Simulation summary

LiLa2FeO6 in R-3, Bi substituting for Li, 1 in 4
functional: r²SCAN+rVV10
remark: not the ground state
total spin magnetic moment of the cell: 16 μ_B
largest single-site spin moment (m<sub>max</sub>): 3.248 μ_B

LiH3O2 in C2/m, P substituting for O (3-fold site), 1 in 16
functional: mBEEF
total spin magnetic moment of the cell: 1 μ_B
largest single-site spin moment (m<sub>max</sub>): 0.381 μ_B

ordered inverse spinel Zn<sub>2</sub>TiO<sub>4</sub>, silver replacing zinc (6-fold site), 1 in 8
functional: r²SCAN
total spin magnetic moment of the cell: 1 μ_B
largest single-site spin moment (m<sub>max</sub>): 0.454 μ_B

cubic RuFeCoGa in F-43m, palladium replacing cobalt, 1 in 8
functional: PBEsol
remark: doubtful: two programs disagree under PBEsol
total spin magnetic moment of the cell: 35.1 μ_B

delafossite PdCoO<sub>2</sub> in R-3m, lithium replacing cobalt, 1 in 7
functional: r²SCAN+rVV10
remark: doubtful
total spin magnetic moment of the cell: 1.023 μ_B

trigonal Nb<sub>2</sub>C in P-3m1, manganese replacing niobium, 1 in 18
functional: r²SCAN
remark: doubtful
total spin magnetic moment of the cell: 2.628 μ_B

hexagonal AuCoO<sub>2</sub> in P6<sub>3</sub>/mmc, manganese replacing cobalt, 1 in 8
functional: PBEsol+SOC
remark: doubtful: the moment doesn't fit the electron count, so bands are partly filled on this k-mesh
total spin magnetic moment of the cell: 3.619 μ_B
largest single-site spin moment (m<sub>max</sub>): 3.129 μ_B
largest magnitude of the atomic orbital moment μ<sub>L</sub>: 0.009 μ_B

double perovskite Sr<sub>2</sub>CoNbO<sub>6</sub> in Fm-3m, neutral strontium-on-niobium antisite, 40-atom cell
functional: mBEEF
total spin magnetic moment of the cell: 9 μ_B
largest single-site spin moment (m<sub>max</sub>): 2.174 μ_B

monoclinic Ca<sub>2</sub>Sn<sub>3</sub>O<sub>8</sub> in C2/m, gallium replacing tin (site 1 of 2), 1 in 6
functional: r²SCAN+rVV10
total spin magnetic moment of the cell: 1 μ_B
largest single-site spin moment (m<sub>max</sub>): 0.183 μ_B

kesterite Cu2ZnGeS4, Cr substitutional on Ge, 1/4 substitution
functional: PBEsol
total spin magnetic moment of the cell: 1.998 μ_B
largest single-site spin moment (m<sub>max</sub>): 2.070 μ_B

tetragonal Rb<sub>2</sub>ZrClBr<sub>5</sub> in I4mm, sulfur replacing chlorine, 1 in 4
functional: HSE06
total spin magnetic moment of the cell: 1 μ_B
largest single-site spin moment (m<sub>max</sub>): 0.608 μ_B

orthorhombic Be<sub>2</sub>PN<sub>3</sub> in Cmc2<sub>1</sub>, selenium replacing nitrogen (next to 3 Be and 1 P), 1 in 18
functional: LDA
remark: doubtful
total spin magnetic moment of the cell: 0.479 μ_B
largest single-site spin moment (m<sub>max</sub>): 0.097 μ_B

trigonal InGa<sub>5</sub>Sb<sub>6</sub> in P3m1, neutral gallium vacancy (site 5 of 5), 36-atom cell
functional: PBEsol
remark: doubtful: the moment doesn't fit the electron count, so bands are partly filled on this k-mesh
total spin magnetic moment of the cell: 0.556 μ_B
largest single-site spin moment (m<sub>max</sub>): 0.064 μ_B

Mg2Cd2Se3Te in C2, Cu substituting for Cd, 12.5% Cu
functional: r²SCAN
total spin magnetic moment of the cell: 1 μ_B
largest single-site spin moment (m<sub>max</sub>): 0.348 μ_B

pyrite-type SnO<sub>2</sub>, cobalt replacing tin, 1 in 8
functional: TM
total spin magnetic moment of the cell: 1 μ_B
largest single-site spin moment (m<sub>max</sub>): 0.650 μ_B

orthorhombic Na<sub>4</sub>AuCoO<sub>5</sub> in Cmcm, neutral oxygen vacancy (3-fold site), 44-atom cell
functional: r²SCAN
total spin magnetic moment of the cell: 14 μ_B
largest single-site spin moment (m<sub>max</sub>): 2.808 μ_B

orthorhombic Tl<sub>4</sub>Br<sub>3</sub>At in Cmmm, cadmium replacing thallium (next to 2 At and 4 Br), 1 in 16
functional: LDA
remark: doubtful: the moment doesn't fit the electron count, so bands are partly filled on this k-mesh
total spin magnetic moment of the cell: 0.772 μ_B
largest single-site spin moment (m<sub>max</sub>): 0.455 μ_B

Ba2LaRuO6 in R-3, rhombohedral, Y atom occupying a Ba lattice site (YBa), 1/6 substitution
functional: WC
remark: not the ground state
total spin magnetic moment of the cell: 8 μ_B
largest single-site spin moment (m<sub>max</sub>): 1.755 μ_B

MnCoGe in P63/mmc
functional: r²SCAN
total spin magnetic moment of the cell: 48.01 μ_B
largest single-site spin moment (m<sub>max</sub>): 3.377 μ_B
measured: ordered moment = 2.4 μB (hexagonal Ni2In-type, for Mn, NMR)

rhombohedral ZnAlAsSe in R3m, antimony replacing selenium, 1 in 7
functional: PBEsol
remark: doubtful
total spin magnetic moment of the cell: 0.327 μ_B
largest single-site spin moment (m<sub>max</sub>): 0.035 μ_B

rhombohedral Y<sub>6</sub>IrO<sub>12</sub> in R-3, neutral oxygen vacancy (next to 4 Y), 38-atom cell
functional: r²SCAN+rVV10
total spin magnetic moment of the cell: 4 μ_B
largest single-site spin moment (m<sub>max</sub>): 1.034 μ_B

monoclinic SrV<sub>2</sub>O<sub>6</sub> in C2/m, potassium replacing strontium, 1 in 6
functional: r²SCAN+D3(BJ)
total spin magnetic moment of the cell: 1 μ_B
largest single-site spin moment (m<sub>max</sub>): 0.201 μ_B

trigonal Cd<sub>4</sub>Zn<sub>4</sub>S<sub>7</sub>Se in P3m1, indium replacing zinc (site 3 of 4), 1 in 12
functional: WC
remark: doubtful: the moment doesn't fit the electron count, so bands are partly filled on this k-mesh
total spin magnetic moment of the cell: 0.875 μ_B
largest single-site spin moment (m<sub>max</sub>): 0.279 μ_B

monoclinic Ga<sub>2</sub>O<sub>3</sub>, copper replacing gallium (4-fold site), 1 in 12
functional: PBEsol
total spin magnetic moment of the cell: 2 μ_B
largest single-site spin moment (m<sub>max</sub>): 0.817 μ_B